Ag3B6O10I (Pnma): calculated and measured properties

Volume: calculated: r²SCAN 13.15 Å³/atom | expt.: 13.04 Å³/atom (293 K, diffraction)